Computed values

Within WC, GaIn4AsSb4 [R3m] is found to have a calculated band gap of 0.00 eV.
As measured, unstrained GeS (Pnma) has a smallest direct gap of 1.59 eV (single crystal, 295 K, photoreflectance). Within PBEsol0, orthorhombic GeS ([100]–[010] shear strain: +3.6%) is found to have a calculated smallest direct gap of 2.385 eV.